Task: estimate the revPBE+D3(BJ) result for the (111) surface of pyrite-type MgTe2 (space group Pa-3) (12.3 Å film).
Answer: ionization potential 5.51 eV

Q: What does PBE give for Na₃Li₃Cl₄I₂(110) (space group P2/m, no. 10) (3.5-Å-thick slab)?
A: The ionization potential is 6.12 eV.

Task: estimate the r2SCAN+D3(BJ) result for a sheet of ordered In₀.₅Ga₀.₅S (space group R3m, no. 160) (2-layer) (remark: doubtful).
Answer: ionization potential 5.92 eV

Task: estimate the r2SCAN+rVV10 result for a sheet of ZrSnSSe₃ (space group Cm, no. 8) (2-layer) (remark: doubtful).
Answer: ionization potential 6.29 eV

Task: estimate the r2SCAN+rVV10 result for a sheet of GeBi₂S₂Te₂ (space group R3m, no. 160) (thickness 1 layer) (remark: doubtful).
Answer: ionization potential 5.84 eV

Task: estimate the PBE result for the (100) surface of AgCuAs2S2 (space group Pmn21) (5.8 Å film).
Answer: ionization potential 5.01 eV

Q: What does PBEsol give for MgCdZn₂Te₄(010) (space group Cm, no. 8) (11.0-Å-thick slab)?
A: The ionization potential is 5.34 eV.

Q: What does PBE give for the (110) surface of SiO2 (space group C2221) (8.8 Å film)?
A: The ionization potential is 7.13 eV.
As measured, SiO2 (amorphous) has an ionisation energy of 9.4 eV.

Task: estimate the PBE result for ordered GaP₀.₈As₀.₂(010) (space group Cm, no. 8) (5.9-Å-thick slab).
Answer: ionization potential 5.33 eV

Q: What does PBE+D3 give for thortveitite-type In₂Si₂O₇(110) (15.7-Å-thick slab)?
A: The ionization potential is 7.10 eV.

Task: estimate the r2SCAN result for Ga₂NP(11-20) (space group R3m, no. 160) (7.0-Å-thick slab).
Answer: ionization potential 5.52 eV

Q: What does PBE0@PBE give for a sheet of orthorhombic GeS (space group Pnma) (1 layer)?
A: The ionization potential is 5.66 eV.
Experiment gives GeS (orthorhombic layered, Pnma) an ionisation energy of 5.74 eV (XPS).

Task: estimate the r2SCAN result for GaAlBAs₃(11-20) (space group P3m1, no. 156) (5.8-Å-thick slab).
Answer: ionization potential 4.77 eV

Task: estimate the HSE06@PBE result for the (11-20) surface of KO3Cl phase II (space group R3m) (5.7 Å film).
Answer: ionization potential 7.66 eV

Task: estimate the revPBE+D3(BJ) result for β-InGaO₃(100) (12.9-Å-thick slab).
Answer: ionization potential 6.62 eV

Task: estimate the PBE result for ordered PbSe₀.₈Te₀.₂(100) (space group C2/m, no. 12) (12.6-Å-thick slab).
Answer: ionization potential 4.56 eV

Task: estimate the PBEsol result for ordered Mg₀.₅Cd₀.₅S(11-20) (space group P3m1, no. 156) (8.2-Å-thick slab).
Answer: ionization potential 6.31 eV

Q: What does PBEsol give for tetragonal rutile SnO₂(001) (4.8-Å-thick slab)?
A: The ionization potential is 6.25 eV.
In the lab, SnO2 (P42/mnm) shows an ionisation energy of 7.9 eV (valence band maximum relative to vacuum).

Task: estimate the revTPSS result for a sheet of InAlSe2 (remark: doubtful).
Answer: ionization potential 6.08 eV

Task: estimate the PBEsol result for InGa₂Al₂As₅(11-20) (space group R3m, no. 160) (6.1-Å-thick slab).
Answer: ionization potential 5.15 eV

Task: estimate the PBE+D3(BJ) result for a sheet of ordered MoS₁.₅Se₀.₅ (space group Pm, no. 6) (2-layer) (remark: doubtful).
Answer: ionization potential 5.33 eV

Task: estimate the PBE result for ordered Ga₀.₇₅Al₀.₂₅As(010) (space group Cm, no. 8) (8.1-Å-thick slab).
Answer: ionization potential 5.28 eV

Task: estimate the PBE result for hexagonal LaCl₃(0001) (8.8-Å-thick slab).
Answer: ionization potential 7.21 eV

Q: What does PBE give for orthorhombic MgSiN₂(010) (space group Pna2₁, no. 33) (13.0-Å-thick slab)?
A: The ionization potential is 5.46 eV.

Q: What does HSE06 give for the (110) surface of zinc-blende GaSb (space group F-43m) (6.6 Å film)?
A: The ionization potential is 4.97 eV.
Measurements on it find an ionisation energy of 4.76 eV (single crystal, (110) face, photoelectric threshold).

Q: What does PBE give for GaN(10-10) (8.4-Å-thick slab)?
A: The ionization potential is 5.64 eV.
Measurements on GaN (P63mc) find an ionisation energy of 7.5 eV (p-type; sum of electron affinity and band gap).

Q: What does PBE+D3(BJ) give for GaB₂N₂As(010) (space group Cm, no. 8) (7.5-Å-thick slab)?
A: The ionization potential is 5.01 eV.

Task: estimate the HSE06@PBE result for ordered Cs₀.₅K₀.₅Br(11-20) (space group R-3m, no. 166) (7.4-Å-thick slab).
Answer: ionization potential 6.11 eV

Task: estimate the r2SCAN result for the (110) surface of LaOBiTe2 (space group P4/nmm) (4.2 Å film) (remark: doubtful: the cells may differ in a second way, such as a distortion that only some of them made, so their differences needn't come from the stated change).
Answer: ionization potential 4.96 eV

Task: estimate the PBE result for rock-salt BaO(110) (space group Fm-3m, no. 225) (7.9-Å-thick slab).
Answer: ionization potential 2.72 eV
In experiments on BaO (Fm-3m), the ionisation energy is 5 eV (photoemission threshold).

Task: estimate the PBEsol result for the (100) surface of Sc5InN6 (space group C2/m) (9.6 Å film).
Answer: ionization potential 3.50 eV

Q: What does HSEsol give for a (11-20) film of Sb (about 11 Å thick, with As for the outermost Sb) (remark: doubtful: the step to a band edge, which was taken from another method's bands, may not hold here)?
A: The ionization potential is 5.01 eV.